DFT results

With GW (G0W0@PBE), we obtain for chalcopyrite MgSiP2 a calculated energy band gap of 2.01 eV. Experiment gives MgSiP2 (I-42d) a band gap of 2.2 eV. Calculations on HgZnSSe (11-20) [P3m1, no. 156] (4.0-Å-thick slab) with HSE yield a calculated energy band gap of 3.08 eV. Calculations on Pb2Si3C5 (100) [C2, no. 5] (7.5-Å-thick slab) with HSE06@PBE yield a calculated energy band gap of 0.62 eV. With RPBE, we obtain for zircon-type ZrSiO4 (110) (7.0-Å-thick slab) a calculated energy band gap of 3.95 eV. In experiments on bulk ZrSiO4 (body-centred tetragonal, I41/amd), the band gap is 6.5 eV (approximate experimental value).